compound	space group	case	method	remark	result	measured
fct FePt	-	-	r²SCAN+rVV10	-	net magnetization 1.77 Bohr magnetons per atom	net moment 1.7 μB/atom
C14 ScMn2	P63/mmc	-	optB88-vdW	in its own antiferromagnetic order	net magnetization 0.00 Bohr magnetons per atom	-
BiTeI	P3m1	-	HSE06, corrected for spin-orbit coupling	-	calculated band gap E_g 0.66 eV	optical gap 0.46 eV (E parallel to c, possibly direct transition)
wurtzite ZnS	P63mc	-	DFT-r2SCAN	-	ε_∞ 5.31	ZnS (phase not stated): electronic permittivity 5.2
layered LiCoO2	-	-	MS2	-	modulus of elasticity in shear (isotropic) 102 GPa; isotropic Young's modulus 253 GPa; Poisson's ratio of a randomly oriented polycrystal 0.242; stiffness matrix element C11 395 GPa; stiffness matrix element C12 108 GPa; stiffness matrix element C13 68.2 GPa	shear modulus 80 GPa (pulse-echo ultrasound), Young's modulus 198 GPa (pulse-echo ultrasound), Poisson's ratio 0.24 (pulse-echo ultrasound)
tetragonal Pt2Si	I4/mmm	-	DFT-r2SCAN	-	heat of formation -0.77 eV/atom	formation enthalpy -0.73719 eV/atom
orthorhombic Bi2ZnB2O7	Pba2	-	vdW-DF-cx	-	stiffness matrix element C33 172 GPa; stiffness matrix element C44 56.5 GPa; stiffness matrix element C66 44.9 GPa	-
cubic CsPbCl3	Pm-3m	-	B3LYP	-	average volume per atom 38.9 A^3/atom	volume 35.22 Å³/atom (diffraction)
cubic perovskite KTaO3	-	-	SCAN	the highest polar mode's	TO phonon frequency at Γ 516 cm⁻¹	-
ZnTe	-	-	r²SCAN-L	-	average volume per atom 28.8 A^3/atom	volume 28.22 Å³/atom (diffraction)
pyrite-type PtSb2	Pa-3	-	PBE+D3	-	longitudinal sound speed 4.32 km s⁻¹; shear wave velocity 2.40 km s⁻¹; θ_D 279 K	Debye temperature 325 K (single crystal, 300 K, calorimetric, approximate, heat capacity)
ThMn12-type TiBe12	-	-	B3LYP	-	stiffness matrix element C33 325 GPa; stiffness matrix element C44 132 GPa; stiffness matrix element C66 119 GPa	-
orthorhombic KGaSnSe4	I222	-	r²SCANh	-	calculated smallest direct gap 2.75 eV	KGaSnSe4 (γ, cubic, Pa-3): band gap 2.1 eV
rutile MgF2	P42/mnm	-	PBE0	the highest polar mode's	TO phonon frequency at Γ 444 cm⁻¹	-
AlSb	-	-	vdW-DF3-opt2	-	stiffness matrix element C33 78.3 GPa; stiffness matrix element C44 37.6 GPa; stiffness matrix element C66 37.6 GPa	C44 41.55 GPa (sphalerite, 300 K, ultrasonic wave propagation)
Na2Ti6O13	C2/m	-	r²SCAN+D3	-	average volume per atom 12.1 A^3/atom	volume 12.20 Å³/atom (diffraction)
cubic SrF2	-	-	BLYP	without LO-TO splitting	highest-frequency Γ mode without LO–TO splitting 267 cm⁻¹	highest zone-centre phonon 383 cm⁻¹ (fluorite, 300 K)
cubic LiH	Fm-3m	-	SCAN	-	unit-cell parameter a 4.009 Å	a = 4.083 Å (rock-salt, single crystal, 298 K, 7LiH isotopic composition, x-ray diffraction)
1T-CrTe2	-	-	BLYP	-	unit-cell parameter a 3.943 Å; c 6.732 Å	a = 3.788, c = 6.103 Å (powder X-ray diffraction)
tetragonal NaInTe2	I4/mcm	-	DFT-HSE06	-	average volume per atom 31.6 A^3/atom	volume 31.53 Å³/atom (diffraction)
diaspore (AlO(OH))	Pnma	-	r²SCAN+rVV10	-	stiffness matrix element C33 267 GPa; stiffness matrix element C44 100 GPa; stiffness matrix element C66 134 GPa	-
rutile ZnF2	P42/mnm	-	r²SCAN0	-	static dielectric constant ε_0 7.1	-
orthorhombic CsCu2I3	Cmcm	-	r²SCAN-L	-	heat of formation -0.69 eV/atom	-
C15 CePt2	-	-	r²SCAN+D4	-	net magnetization 0.33 Bohr magnetons per atom	-
Heusler Ru2MnGe	-	-	revPBE	-	average volume per atom 13.7 A^3/atom	-
orthorhombic SrB4O7	Pmn21	-	DFT-HSE06	-	heat of formation -2.73 eV/atom	formation enthalpy -3332.6 kJ/mol (orthorhombic, 298 K)
rock-salt TmTe	Fm-3m	4f states included as valence states	DFT-PBEsol	-	spin moment of thulium 1.16 Bohr magnetons	-
marcasite-type RuSb2	-	-	optB88-vdW	-	unit-cell parameter a 6.019 Å; unit-cell parameter b 6.764 Å; c 3.243 Å	a = 5.951, b = 6.674, c = 3.179 Å (X-ray diffraction, on the paper's own axes)
orthorhombic AgIO3	Pca21	structure relaxed with r2SCAN+rVV10	LC-ωPBE	-	calculated smallest direct gap 9.32 eV	band gap 3.4 eV (approximate value)
cubic IrSn2	Fm-3m	-	DFT-r2SCAN	-	heat of formation -0.30 eV/atom	-
CdTe	-	-	r²SCAN+D4	-	stiffness matrix element C33 52.6 GPa; stiffness matrix element C44 19.8 GPa; stiffness matrix element C66 19.8 GPa	C44 19.6 GPa (zincblende, 77 K)
Na2CdGe2Se6	Cc	-	rev-vdW-DF2	-	unit-cell parameter a 7.584 Å; unit-cell parameter b 13.306 Å; c 12.188 Å; interaxial angle β 98.32 °	-